Simulation summary

formula, space group, system, functional, remark, result, experiment
tetragonal NaNbO3, "P4mm, #99", -, SCAN, doubtful: it includes the strain energy of another functional's geometry, energy per atom referenced to the Pm-3m structure -10.30 meV/atom, -
tetragonal O3SnSr, -, -, MACE-MPA-0+D3(BJ) (machine-learned potential), -, energy per atom referenced to the Pm-3m structure -38.81 meV/atom, -
tetragonal HfO3Pb, "I4/m, #87", -, GGA-PBEsol, -, energy per atom referenced to the Pm-3m structure 46.08 meV/atom, -
orthorhombic KNbO3, -, -, optB88-vdW, -, energy per atom referenced to the Pm-3m structure -5.44 meV/atom, -
tetragonal CaO3Sn, "P4mm, #99", -, rigid-ion Morse (force field), -, energy per atom referenced to the Pm-3m structure -0.26 meV/atom, -
rhombohedral BaTiO3, R3m, -, DFT-LDA, -, energy per atom referenced to the Pm-3m structure -1.93 meV/atom, -
bcc Sn, "Im-3m, #229", -, rev-vdW-DF2, doubtful, energy per atom referenced to the Pm-3m structure 16.89 meV/atom, -
trigonal Te, P3221, -, PET-OMat-S (machine-learned potential), doubtful: it includes the strain energy of another functional's geometry, energy per atom referenced to the Pm-3m structure -34.16 meV/atom, -
tetragonal AlBiO3, "P4mm, #99", -, GGA-PBEsol, -, energy per atom referenced to the Pm-3m structure -45.58 meV/atom, -
tetragonal perovskite O3PbTi, -, -, DFT-LDA, -, energy per atom referenced to the Pm-3m structure -17.40 meV/atom, -
hexagonal AlO3Y, "P63/mmc, #194", -, AM05, doubtful: it includes the strain energy of another functional's geometry, energy per atom referenced to the Pm-3m structure -30.35 meV/atom, -
cubic BaO3Sn, -, initial symmetry R3m, TPSS, doubtful: it includes the strain energy of another functional's geometry, energy per atom referenced to the Pm-3m structure -0.22 meV/atom, -
orthorhombic FeNi3, "Pmmn, #59", -, EAM (force field), -, energy per atom referenced to the Pm-3m structure 77.01 meV/atom, -
cubic O3PbZr, "Pm-3m, #221", Pmmm initial structure, GGA-PBE, -, energy per atom referenced to the Pm-3m structure 0.00 meV/atom, -
SrTiO3, P4mm, -, rigid-ion Morse (force field), -, energy per atom referenced to the Pm-3m structure 0.00 meV/atom, -
orthorhombic LiNbO3, "Pna21, #33", -, SevenNet-l3i5 (machine-learned potential), -, energy per atom referenced to the Pm-3m structure -138.7 meV/atom, -
body-centered cubic Si, "Im-3m, #229", -, LAK, doubtful: it includes the strain energy of another functional's geometry, energy per atom referenced to the Pm-3m structure 282.2 meV/atom, -
bcc Sb, -, -, PBEsol+D3(BJ), doubtful: it includes the strain energy of another functional's geometry, energy per atom referenced to the Pm-3m structure 113.5 meV/atom, -
tetragonal Cl3CsPb, "I4/mcm, #140", -, PET-OMat-S (machine-learned potential), -, energy per atom referenced to the Pm-3m structure -11.97 meV/atom, -
cubic BaZrO3, Pm-3m, started as P4mm, GGA-PBEsol, -, "energy per atom referenced to the Pm-3m structure 0.01 meV/atom; Voigt-Reuss-Hill Poisson ratio ν_VRH 0.247; polycrystalline P-wave velocity 6.875 km s⁻¹; speed of sound (shear waves, polycrystal) 3.983 km s⁻¹; θD from elastic constants 537.0 K", "Poisson's ratio = 0.31, Debye temperature = 544 K (from elastic constants, ultrasonic pulse echo)"
cubic INa3S, "Pm-3m, #221", initial space group R32, HSE06 hybrid DFT, doubtful: it includes the strain energy of another functional's geometry, energy per atom referenced to the Pm-3m structure -0.18 meV/atom, -
cubic perovskite BaGeO3, Pm-3m, started as C2/m, rigid-ion Morse (force field), -, energy per atom referenced to the Pm-3m structure 0.00 meV/atom, -
S, P3221, -, PBE+D4, -, energy per atom referenced to the Pm-3m structure -422.2 meV/atom, -
SrZrO3, Imma, -, rev-vdW-DF2, doubtful: it includes the strain energy of another functional's geometry, energy per atom referenced to the Pm-3m structure -47.32 meV/atom, -
rhombohedral BiGaO3, "R3c, #161", -, SevenNet-l3i5 (machine-learned potential), -, energy per atom referenced to the Pm-3m structure -186.2 meV/atom, -
tetragonal ordered Hg0.75Zn0.25, "I4/mmm, #139", -, r2SCAN meta-GGA, doubtful: it includes the strain energy of another functional's geometry, energy per atom referenced to the Pm-3m structure 0.27 meV/atom, -
orthorhombic BaO3Pb, "Imma, #74", relaxed from Imma, GGA-PBE, doubtful: it includes the strain energy of another functional's geometry, energy per atom referenced to the Pm-3m structure -33.62 meV/atom, -
hexagonal Br3CsHg, "P63/mmc, #194", -, GGA-PBEsol, -, energy per atom referenced to the Pm-3m structure -1.13 meV/atom, -
δ-CsI3Pb, -, -, MACE-MPA-0 (machine-learned potential), -, energy per atom referenced to the Pm-3m structure -36.65 meV/atom, -
cubic As, "Im-3m, #229", -, CHGNet 0.3.0 (machine-learned potential), doubtful: it includes the strain energy of another functional's geometry, energy per atom referenced to the Pm-3m structure 294.0 meV/atom, -
tetragonal CsF3Pb, "I4/mcm, #140", -, DFT-LDA, doubtful: it includes the strain energy of another functional's geometry, energy per atom referenced to the Pm-3m structure -12.26 meV/atom, -
rhombohedral CaO3Zr, "R-3, #148", -, r2SCAN meta-GGA, doubtful: it includes the strain energy of another functional's geometry, energy per atom referenced to the Pm-3m structure -173.0 meV/atom, -